| compound | symmetry | system | method | remark | top optical phonon [cm⁻¹] | expt. |
|---|---|---|---|---|---|---|
| Al4As6BGa | Cm, monoclinic | lattice fixed to that of GaAl4BP6 | GGA-PBEsol | without LO-TO splitting | 665 | - |
| zinc-blende InSb | F-43m | +1.5% biaxial strain in the (111) plane | r²SCAN | without LO-TO splitting | 172 | unstrained InSb (zinc blende, F-43m): highest zone-centre phonon 180 cm⁻¹ (Raman spectroscopy) |